{"compound": "Sr3As2O8", "space_group": "R-3m", "method": "PBEsol", "E_form [eV per atom]": -2.37, "expt.": "formation enthalpy -3317.1 kJ/mol (298 K)"}
{"compound": "Rh2ZnPtBi8", "space_group": "I4/mmm", "method": "PBEsol", "bulk modulus K [GPa]": 85}
{"compound": "hexagonal lanthanum oxysulfide", "space_group": "P-3m1", "system": "+4.5% biaxial strain in the (0001) plane, other dimensions held", "method": "MACE-MPA-0 (machine-learned potential)", "strain energy [meV/atom]": 47.10, "mean in-plane normal stress in the tension-positive convention [GPa]": 7.518}
{"compound": "Ti2Bi", "space_group": "I4/mmm", "method": "AM05", "calculated VBM–CBM gap [eV]": 0.00}
{"compound": "V2NiAl2B2", "space_group": "Cmmm", "system": "-3% biaxial strain in the (001) plane", "method": "PBEsol", "atomic volume [Å3/atom]": 10.1}
{"compound": "uranium diantimonide", "space_group": "P4/nmm", "system": "+1.5% uniaxial strain along [110], other dimensions held", "method": "HSE06", "magnetization M [Bohr magnetons per atom]": 0.00}
{"compound": "MgCd2Hg2Te5", "space_group": "C2/m", "method": "r²SCAN", "D(E) averaged from about 0.2 eV below to about 0.2 eV above EF [states/eV per atom]": 0.412}
{"compound": "CdMgO2", "space_group": "I-42d", "method": "MS1", "CBM effective mass [m_e]": 0.27}
{"compound": "MgGa", "space_group": "C2/m", "method": "vdW-DF-cx", "atomic volume [Å3/atom]": 19.7, "expt.": "MgGa (I41/a): volume 19.16 Å³/atom (diffraction)"}
{"compound": "Ga8TeSe4S3", "space_group": "P3m1", "method": "GW (G0W0@r2SCAN)", "calculated min. direct gap [eV]": 1.494}
{"compound": "ScZr2NbC4", "space_group": "Cmmm", "method": "PBEsol", "D(E) averaged from about 0.4 eV below to about 0.4 eV above EF [states/eV per atom]": 0.168, "energy difference ΔE with respect to the P2/m ordered configuration [meV/atom]": -6.008}
{"compound": "Ti4InGaC2", "space_group": "R-3m", "method": "r²SCAN", "atomic volume [Å3/atom]": 14.3}
{"compound": "IrMo4Al5", "space_group": "P4/mmm", "method": "HSEsol", "calculated VBM–CBM gap [eV]": 0.00}
{"compound": "BaSrSn4", "space_group": "P2/m", "method": "SCAN", "remark": "doubtful: it includes the strain energy of another functional's geometry", "E_form [eV per atom]": -0.65}
{"compound": "In7P2As4Sb", "space_group": "R3m", "system": "at 6 GPa", "method": "r²SCAN", "volume strain εV [%]": -8.227}
{"compound": "FeTi2Si2", "space_group": "P4/mbm", "system": "+1.5% biaxial strain in the (100) plane", "method": "PBEsol+SOC", "magnetization M [Bohr magnetons per atom]": 0.15}